Calculations on TiTaC2 [P2/m] (+0.75% uniaxial strain along [001]) with GGA-PBEsol yield a density of electronic states g(E) within roughly 0.4 eV on either side of the Fermi level of 0.286 states/eV per atom, a strain energy of 0.871 meV/atom and a uniaxial stress (+ tensile, − compressive) of 3.660 GPa.
Calculations on monoclinic Li₄YTaO₆ [C2, #5] (+2.4% uniaxial strain along [100]) with GGA-PBEsol yield a calculated E_g (direct) of 3.963 eV.
Calculations on trigonal BAl₂Sb₂As [P3m1, #156] with GGA-PBEsol yield a density of electronic states g(E) within roughly 0.2 eV on either side of the Fermi level of 0.099 states/eV per atom, an arithmetic mean of the Voigt and Reuss shear moduli of 27.01 GPa, a Young's modulus E in the Hill approximation of 70.81 GPa, a C11 of 85.90 GPa, a C12 of 46.35 GPa and a C13 of 39.41 GPa.
Calculations on a 2D slab of PtTe₂ (platinum ditelluride) (+2.25% uniaxial strain along a shortest lattice vector, other dimensions held) with GGA-PBEsol yield an electron affinity (EA) of 4.10 eV.
Calculations on tetragonal Cs₂LiInCl₆ [P4/mmm, #123] (+1.6% biaxial strain in the (001) plane, other dimensions held) with GGA-PBEsol yield an avg. NN distance r_NN of 2.713 Å, a minimum distance from In to its nearest neighbors of 2.397 Å and a largest In–ligand distance in the first coordination shell of 2.611 Å.
Calculations on O1-nickel(IV) oxide [P-3m1, #164] with PBE0 yield a calculated energy gap of 2.96 eV.
Calculations on hexagonal zinc telluride [P6₃mc, #186] with GGA-PBE yield a C33 of 87.86 GPa and a C44 of 18.47 GPa.
With HSE, we obtain for tetragonal NaAgSe [P4/nmm, #129] (-1.5% biaxial strain in the (001) plane) a calculated E_g (direct) of 1.095 eV.
With GGA-PBEsol, we obtain for HgZnS2 [R3m] a bulk modulus B of 67 GPa.
With PET-OMat-S (machine-learned potential), we obtain for trigonal HfTa₂C₂Si [P3m1, #156] a bulk modulus B of 206 GPa.
Calculations on trigonal CuGaSSe [P3m1, #156] (-1% biaxial strain in the (11-20) plane) with PET-OMat-S (machine-learned potential) yield a strain energy of 1.153 meV/atom and an avg. in-plane stress (+ = tension) of -0.837 GPa.
Calculations on rhombohedral LaYLu₂O₆ [R32, #155] with HSE06@PBE yield a calculated energy gap of 5.71 eV.
Calculations on rhombohedral GeIn₂STe₃ [R3m, #160] with rev-vdW-DF2 yield a D_calc of 6.122 g/cc, an avg. NN distance r_NN of 2.829 Å, a lattice parameter along the a axis of 4.133 Å, a c lattice constant of 39.44 Å and an average distance from the In site to its 6 nearest neighbors of 2.940 Å.
Calculations on monoclinic TiSiO₄ (titanium orthosilicate) [C2, #5] with GGA-PBEsol yield an electron band mass of 2.28 mₑ.
Calculations on orthorhombic TiTa₃Mo₄ [Cmm2, #35] (+1% biaxial strain in the (010) plane) with r²SCAN yield a lattice parameter along the a axis of 3.239 Å, a unit-cell edge length b of 4.581 Å, a c lattice constant of 18.05 Å, a D_calc of 12.09 g/cc, an avg. NN distance r_NN of 2.739 Å and a minimum distance from Mo to its nearest neighbors of 2.701 Å.
Calculations on CdHg2Zn3O6 [Cm] (+3% biaxial strain in the (100) plane) with DFT-LDA yield a strain energy of 8.313 meV/atom and an avg. in-plane stress (+ = tension) of 3.241 GPa.
Calculations on trigonal MgCdS₂ [P3m1, #156] with PBE+D2 yield a calculated energy gap of 1.92 eV.
Calculations on hexagonal LaPt₅ [P6/mmm, #191] with GGA-PBEsol yield a D_calc of 16.90 g/cc, an avg. NN distance r_NN of 2.752 Å, a lattice parameter along the a axis of 5.376 Å, a c lattice constant of 4.375 Å and an average distance from the La site to its 18 nearest neighbors of 3.345 Å. Experiment gives it a = 5.393, c = 4.388 Å.
Calculations on a 2D slab of Ga₈Te₂Se₅S with PBE+rVV10L yield an ionization potential (IP) of 5.56 eV.
With CHGNet 0.3.0 (machine-learned potential), we obtain for MgCdZnO3 [P3m1] (-0.75% uniaxial strain along [1-100]) (remark: without LO-TO splitting) a highest optical phonon frequency at Γ of 517 1/cm.
Calculations on In3Li5O4 [Cm] with GGA-PBEsol yield a D_calc of 4.408 g/cc, an avg. NN distance r_NN of 1.891 Å, a lattice parameter along the a axis of 6.220 Å, a unit-cell edge length b of 6.409 Å, a c lattice constant of 8.376 Å and a lattice parameter β (conventional cell) of 91.01 deg.
With GGA-PBEsol, we obtain for In7GaAsSb7 [Cm] a calculated energy gap of 0.00 eV.
Calculations on trigonal AlGa₃N₂P₂ [P3m1, #156] with PET-OMat-S (machine-learned potential) yield a mean atomic volume of 16.0 A^3/atom.
Calculations on InAl3Sb4 [Pm] (at 0.5 GPa) with r²SCAN yield a calculated energy gap of 1.07 eV.
With LDA+SOC, we obtain for trigonal TaWS₃Se [P3m1, #156] a density of electronic states g(E) within roughly 0.2 eV on either side of the Fermi level of 0.398 states/eV per atom.
With revPBE+D3, we obtain for rhombohedral Ga₇P₅As₂ [R3m, #160] (-1.5% biaxial strain in the (10-10) plane) a strain energy of 5.015 meV/atom and an avg. in-plane stress (+ = tension) of -2.496 GPa.
With GGA-PBE, we obtain for tetragonal Pb₂HfTiO₆ [I4/m, #87] (+3% uniaxial strain along [100], other dimensions held) a calculated energy gap of 2.21 eV.
Calculations on monoclinic Zr₂TiSSe₅ [Cm, #8] (at 1 GPa) with r2SCAN+D3(BJ) yield a mean atomic volume of 23.2 A^3/atom.
Calculations on β-trisilicon tetranitride [P6₃/m, #176] (+1.5% biaxial strain in the (0001) plane, other dimensions held) with GGA-PBE (remark: without LO-TO splitting) yield a highest optical phonon frequency at Γ of 992 1/cm. As measured, unstrained Si3N4 (beta, P63/m) has a highest zone-centre phonon of 1045 cm⁻¹ (ceramic, 300 K, micro-Raman).
Calculations on tetragonal CuBiO₂ [P4mm, #99] with MACE-MPA-0 (machine-learned potential) yield a mean atomic volume of 15.4 A^3/atom.
Calculations on ZrTi2PdSi4 [Pm] (-1.5% uniaxial strain along [010]) with GGA-PBEsol yield a lattice parameter along the a axis of 4.962 Å, a unit-cell edge length b of 3.615 Å, a c lattice constant of 6.870 Å, a D_calc of 5.468 g/cc, an avg. NN distance r_NN of 2.465 Å and a minimum distance from Ti to its nearest neighbors of 2.519 Å.
Calculations on Al (aluminium) with GGA-PBE yield a C44 of 35.08 GPa, a Poisson's ratio (Voigt–Reuss–Hill average) of 0.323, an isotropic aggregate V_P of 6.668 km/s, a shear sound speed (polycrystalline) of 3.408 km/s and a Debye temperature from elastic constants of 446.4 K. In experiments on it, the C44 is 28 GPa (fcc, single crystal, 300 K, literature measurements), the Poisson's ratio is 0.34 (face-centered cubic), the longitudinal speed of sound is 6.4 km/s (isotropic material), the transverse speed of sound is 3.04 km/s (298 K) and the Debye temperature is 426 K (calorimetric).